Computed values

cubic perovskite AgNiF₃
functional: r²SCAN
maximum local magnetic moment: 1.67 μB
magnetic polarization J: 0.00 T
E(lowest non-FM order) − E(FM): -125 meV per magnetic atom

iron niobium vanadium oxide FeNbV₂O₈ [P2]
functional: r2SCAN+U
maximum local magnetic moment: 3.94 μB
magnetic polarization J: 0.28 T
E(lowest non-FM order) − E(FM): -15 meV per magnetic atom

potassium manganese bromide K₂MnBr₆ [Fm3̄m]
functional: PBE
maximum local magnetic moment: 2.94 μB
magnetic polarization J: 0.00 T
E(lowest non-FM order) − E(FM): -5.5 meV per magnetic atom

KU2O6 [I4/mmm]
functional: r2SCAN+U
remark: the magnetic order is undecided
maximum local magnetic moment: 0.88 μB
magnetic polarization J: 0.08 T

CuPdF4 [Cc]
functional: r2SCANh
maximum local magnetic moment: 1.39 μB
magnetic polarization J: 0.00 T
E(lowest non-FM order) − E(FM): -35 meV per magnetic atom

Sr2HfReO6 [P21/c]
functional: r²SCAN
maximum local magnetic moment: 1.38 μB
magnetic polarization J: 0.00 T
E(lowest non-FM order) − E(FM): -77 meV per magnetic atom

lithium manganese oxide Li₃Mn₄O₈ [R3̄m]
functional: r2SCAN+U
maximum local magnetic moment: 3.40 μB
magnetic polarization J: 0.73 T
E(lowest non-FM order) − E(FM): -56 meV per magnetic atom

Eu2Pd5Au [P4/mmm]
functional: r²SCAN
remark: the magnetic order is undecided
maximum local magnetic moment: 6.54 μB
magnetic polarization J: 0.00 T
unsigned degree of spin polarisation at EF: 0.0 %
E(lowest non-FM order) − E(FM): -2 meV per magnetic atom

CrVO4 [Cc]
functional: r2SCAN+U
maximum local magnetic moment: 2.34 μB
magnetic polarization J: 0.58 T
E(lowest non-FM order) − E(FM): 8.2 meV per magnetic atom
experimental value: CrVO4 (Cmcm): ordered moment 2.1 μB (powder, for Cr, 4.2 K, low-resolution neutron diffraction)

LaMn2P2 [I4/mmm]
functional: r²SCAN
maximum local magnetic moment: 3.48 μB
magnetic polarization J: 0.00 T
unsigned degree of spin polarisation at EF: 0.0 %
E(lowest non-FM order) − E(FM): -202 meV per magnetic atom

Mn₃Rh intermetallic [Cmcm]
functional: r²SCAN
maximum local magnetic moment: 3.78 μB
magnetic polarization J: 0.88 T
unsigned degree of spin polarisation at EF: 7 %
E(lowest non-FM order) − E(FM): -242 meV per magnetic atom
experimental value: Mn3Rh (Pm-3m): ordered moment 3.5 μB (for Mn, triangular structure, neutron diffraction)

copper nickel oxide CuNi₆O₈ [Immm]
functional: r²SCAN
maximum local magnetic moment: 1.57 μB
magnetic polarization J: 0.07 T
unsigned degree of spin polarisation at EF: 46 %
E(lowest non-FM order) − E(FM): -110 meV per magnetic atom

La2RhRuI2 [P-3m1]
functional: vdW-DF-cx
remark: the magnetic order is undecided
maximum local magnetic moment: 0.19 μB
magnetic polarization J: 0.02 T
unsigned degree of spin polarisation at EF: 14 %
E(lowest non-FM order) − E(FM): 1 meV per magnetic atom

copper manganese telluride CuMnTe₂ [I4̄2d]
functional: r2SCAN+rVV10
maximum local magnetic moment: 4.17 μB
magnetic polarization J: 0.43 T
unsigned degree of spin polarisation at EF: 100 %
E(lowest non-FM order) − E(FM): 74.6 meV per magnetic atom

EuIr3B2 [P6/mmm]
functional: r²SCAN
maximum local magnetic moment: 6.69 μB
magnetic polarization J: 0.97 T
unsigned degree of spin polarisation at EF: 67 %
E(lowest non-FM order) − E(FM): 9 meV per magnetic atom

manganese chromium oxide MnCrO₄ [P2₁/c]
functional: r2SCAN+U
maximum local magnetic moment: 2.66 μB
magnetic polarization J: 1.04 T
E(lowest non-FM order) − E(FM): 3 meV per magnetic atom
experimental value: Mn0.5Cr0.5O2 (alloy, orthorhombically distorted rutile, CaCl2 type, Pnnm): saturation moment per atom 0.107 μB

thallium manganese fluoride TlMnF₃ [Pm3̄m]
functional: HSE06
maximum local magnetic moment: 4.29 μB
magnetic polarization J: 0.00 T
E(lowest non-FM order) − E(FM): -26 meV per magnetic atom
experimental value: ordered moment 4.9 μB (cubic perovskite, for Mn, 4.2 K, neutron diffraction)

Cu3FePdO8 [R-3m]
functional: r²SCAN
maximum local magnetic moment: 3.61 μB
magnetic polarization J: 0.00 T
unsigned degree of spin polarisation at EF: 0.0 %
E(lowest non-FM order) − E(FM): -18.3 meV per magnetic atom

magnesium chromium hafnium nitride MgCr₃HfN₅ [Cm]
functional: r²SCAN
maximum local magnetic moment: 2.37 μB
magnetic polarization J: 0.36 T
E(lowest non-FM order) − E(FM): -153 meV per magnetic atom

sodium osmium oxide NaOs₂O₆ [P2₁/m]
functional: r²SCAN
remark: the magnetic order is undecided
maximum local magnetic moment: 0.24 μB
magnetic polarization J: 0.00 T
unsigned degree of spin polarisation at EF: 0.0 %
E(lowest non-FM order) − E(FM): 0.0 meV per magnetic atom

Mn₃Ni₄Al intermetallic [P4/mmm]
functional: r²SCAN
remark: the magnetic order is undecided
maximum local magnetic moment: 3.77 μB
magnetic polarization J: 0.00 T
unsigned degree of spin polarisation at EF: 0.0 %
E(lowest non-FM order) − E(FM): -4 meV per magnetic atom

CdNi4O8 [R-3m]
functional: r2SCAN+U
maximum local magnetic moment: 1.67 μB
magnetic polarization J: 0.00 T
E(lowest non-FM order) − E(FM): -11 meV per magnetic atom

iron chromium oxide Fe₃Cr₃O₈ [Pmma]
functional: r2SCAN+U
maximum local magnetic moment: 4.00 μB
magnetic polarization J: 0.47 T
E(lowest non-FM order) − E(FM): -55 meV per magnetic atom

chromium iodide CrI₂ [Cmc2₁]
functional: r2SCAN+rVV10
maximum local magnetic moment: 3.68 μB
magnetic polarization J: 0.00 T
E(lowest non-FM order) − E(FM): -9 meV per magnetic atom
experimental value: ordered moment 2.95 μB (for Cr, 8 K, time-of-flight neutron powder diffraction)

RbScCr4Te8 [C2/m]
functional: r²SCAN
remark: the magnetic order is undecided
maximum local magnetic moment: 3.22 μB
magnetic polarization J: 0.00 T
E(lowest non-FM order) − E(FM): -1 meV per magnetic atom

potassium hafnium iridium oxide K₂HfIrO₆ [Fm3̄m]
functional: r²SCAN
maximum local magnetic moment: 0.96 μB
magnetic polarization J: 0.00 T
unsigned degree of spin polarisation at EF: 0.0 %
E(lowest non-FM order) − E(FM): -144 meV per magnetic atom

actinium cobalt oxide AcCoO₃ [Pm3̄m]
functional: r²SCAN
maximum local magnetic moment: 2.74 μB
magnetic polarization J: 0.39 T
unsigned degree of spin polarisation at EF: 100 %
E(lowest non-FM order) − E(FM): 21.3 meV per magnetic atom

RbMnSe2 [I-4m2]
functional: r2SCAN+rVV10
maximum local magnetic moment: 3.91 μB
magnetic polarization J: 0.42 T
unsigned degree of spin polarisation at EF: 100 %
E(lowest non-FM order) − E(FM): 24 meV per magnetic atom

MgMnNi₄ intermetallic [F4̄3m]
functional: r²SCAN
maximum local magnetic moment: 4.01 μB
magnetic polarization J: 0.95 T
unsigned degree of spin polarisation at EF: 56 %
E(lowest non-FM order) − E(FM): 32 meV per magnetic atom

GdTe2O5Cl [Pmma]
functional: r2SCAN+rVV10
maximum local magnetic moment: 6.92 μB
magnetic polarization J: 0.00 T
E(lowest non-FM order) − E(FM): 0.0 meV per magnetic atom

barium iron oxide Ba₃Fe₂O₇ [I4/mmm]
functional: r2SCAN+U
remark: the magnetic order is undecided
maximum local magnetic moment: 3.52 μB
magnetic polarization J: 0.56 T
unsigned degree of spin polarisation at EF: 100 %
E(lowest non-FM order) − E(FM): 1 meV per magnetic atom

(ClO₂)IrF₆ [Pmmn]
functional: r2SCAN+rVV10
remark: the magnetic order is undecided
maximum local magnetic moment: 0.91 μB
magnetic polarization J: 0.00 T
E(lowest non-FM order) − E(FM): -1 meV per magnetic atom